Sc<sub>2</sub>PBi (space group P6<sub>3</sub>/mmc) ((11-20) biaxial strain, ε = +0.5%) was studied in DFT-r2SCAN, where its ε<sub>⊥</sub> (normal to the (11-20) plane) equals -0.514 %.
Within TM, Rb<sub>2</sub>AsAgCl<sub>6</sub> (space group Fm-3m) is found to have an atomic volume of 26.8 Å³/atom.
Within DFT-PBEsol, ordered Sc<sub>0.25</sub>Ga<sub>0.25</sub>Al<sub>0.5</sub>N (space group P-42m) is found to have an orientationally averaged effective hole mass (harmonic average) of 2.810 m_0, a Voigt–Reuss–Hill shear modulus of 76.95 GPa, an E<sub>VRH</sub> of 202.1 GPa, a C<sub>11</sub> of 238.7 GPa and a C<sub>12</sub> of 148.3 GPa.
ScSeH (space group P-6m2) was studied in DFT (LDA), where its lowest q = 0 optical phonon frequency ν<sub>opt</sub> (minus sign if imaginary) equals 253.4 cm^-1.
ordered ZrTa<sub>0.5</sub>Nb<sub>2.5</sub>O<sub>6</sub> (space group P1) was studied in DFT-r2SCAN, where its ρ equals 6.028 g/cm³, its mean nearest-neighbour (NN) spacing equals 2.050 angstrom, its unit-cell parameter a equals 6.763 angstrom, its lattice parameter b equals 6.769 angstrom, its unit-cell edge length c equals 6.778 angstrom and its mean Nb–neighbor distance (5 nearest neighbors) equals 2.142 angstrom.
Sc<sub>3</sub>LuO<sub>6</sub> (space group R3) (fixed LaSc<sub>3</sub>O<sub>6</sub> cell) was studied in DFT-r2SCAN, where its ε<sub>s</sub> equals 21.9.
AgBS<sub>2</sub> (space group I-42d) was studied in DFT-HSE06, where its calculated VBM–CBM gap equals 3.01 eV.
AlAuZr (space group P6<sub>3</sub>mc) was studied in DFT-r2SCAN (remark: doubtful), where its intrinsic resistivity at 300 K equals 49.7 micro-ohm cm.
Al<sub>3</sub>CuNiRu (space group P4mm) was studied in MACE-MPA-0 (machine-learned potential), where its C<sub>44</sub> equals 93.43 GPa, its Poisson's ratio from the Hill-averaged bulk and shear moduli equals 0.282, its polycrystalline longitudinal sound velocity equals 6.409 km/s, its aggregate shear-wave velocity V<sub>S</sub> equals 3.531 km/s and its elastic Debye temperature θ<sub>D</sub> equals 498.9 K.
Al<sub>2</sub>Ga<sub>2</sub>In<sub>3</sub>As<sub>7</sub> (space group R3m) was studied in DFT-PBEsol, where its lowest q = 0 optical phonon frequency ν<sub>opt</sub> (minus sign if imaginary) equals 28.61 cm^-1.
Within DFT-HSE06, RbCs2As (space group Fm-3m) is found to have a calculated VBM–CBM gap of 0.84 eV.
Al<sub>3</sub>Cu<sub>2</sub>IrY<sub>3</sub> (space group P-62m) was studied in DFT-r2SCAN, where its calculated VBM–CBM gap equals 0.00 eV.
Au2MgSiSe2Te2 (space group C2) was studied in B3LYP, where its calculated VBM–CBM gap equals 2.51 eV.
Within SCAN+rVV10, ordered Si<sub>0.5</sub>Ge<sub>0.5</sub>Cl<sub>2</sub> (space group Pmn2<sub>1</sub>) is found to have a ΔH<sub>mix</sub> relative to SiCl<sub>2</sub> (Pnma) and GeCl<sub>2</sub> (Pnma) of 0.614 meV/atom.
ordered Sn<sub>0.1875</sub>Si<sub>0.3125</sub>Ge<sub>0.5</sub> (space group R3m) was studied in DFT-PBEsol (remark: without LO-TO splitting), where its highest Γ-point phonon frequency equals 387 cm^-1.
Within DD-r2SCANH, vacancy-ordered double perovskite SnCs<sub>2</sub>Cl<sub>6</sub> is found to have a calculated minimum vertical band gap of 5.830 eV. In experiments on it, the optical gap is 4.53 eV (powder, diffuse reflectance).